Computed values

PBEsol+U run on Ba3VO5 [#140] (remark: has imaginary modes; without LO-TO splitting) finished: maximum zone-center phonon frequency (no LO-TO splitting) = 756 cm-1
DFT (r2SCAN) run on SrMoO4 [C2/m] (remark: has imaginary modes; without LO-TO splitting) finished: maximum zone-center phonon frequency (no LO-TO splitting) = 959 cm-1 [measured: SrMoO4 (I41/a): highest zone-centre phonon 887 cm⁻¹ (powder, Raman)]
r2SCAN+rVV10 run on BaAg2SnTeS3 [P1] (remark: without LO-TO splitting) finished: maximum zone-center phonon frequency (no LO-TO splitting) = 347 cm-1
DFT (r2SCAN) run on InSnF7 [P21/c] (remark: without LO-TO splitting) finished: maximum zone-center phonon frequency (no LO-TO splitting) = 668 cm-1
r2SCAN+rVV10 run on MnPtSe4 [#12] (remark: without LO-TO splitting) finished: maximum zone-center phonon frequency (no LO-TO splitting) = 279 cm-1
DFT (r2SCAN) run on Bi4Ir2O11 [P-1] (remark: without LO-TO splitting) finished: maximum zone-center phonon frequency (no LO-TO splitting) = 817 cm-1
DFT (r2SCAN) run on Ba8SrB6N12 [#221] (remark: has imaginary modes; without LO-TO splitting) finished: maximum zone-center phonon frequency (no LO-TO splitting) = 1714 cm-1
DFT (r2SCAN) run on AgPdF4 [#12] (remark: without LO-TO splitting) finished: maximum zone-center phonon frequency (no LO-TO splitting) = 523 cm-1
r2SCAN+U run on 1T-Li2MnO2 (remark: without LO-TO splitting) finished: maximum zone-center phonon frequency (no LO-TO splitting) = 587 cm-1
DFT (r2SCAN) run on Ca2Ru2O7 [#46] (remark: without LO-TO splitting) finished: maximum zone-center phonon frequency (no LO-TO splitting) = 820 cm-1
DFT (r2SCAN) run on KCuF5 [#71] (remark: has imaginary modes; without LO-TO splitting) finished: maximum zone-center phonon frequency (no LO-TO splitting) = 664 cm-1
DFT (r2SCAN) run on Pr2TiO5 [#62] (remark: without LO-TO splitting) finished: maximum zone-center phonon frequency (no LO-TO splitting) = 842 cm-1
r2SCAN+U run on Li2CoCl4 [#10] (remark: without LO-TO splitting) finished: maximum zone-center phonon frequency (no LO-TO splitting) = 355 cm-1
DFT (r2SCAN) run on Ba4AlSbO8 [#65] (remark: without LO-TO splitting) finished: maximum zone-center phonon frequency (no LO-TO splitting) = 687 cm-1
DFT (r2SCAN) run on AlNbO4 [#12] (remark: without LO-TO splitting) finished: maximum zone-center phonon frequency (no LO-TO splitting) = 1034 cm-1
r2SCAN+U+rVV10 run on K3Na8Fe(NO3)2(SO4)6·6H2O [R-3] (remark: without LO-TO splitting) finished: maximum zone-center phonon frequency (no LO-TO splitting) = 3531 cm-1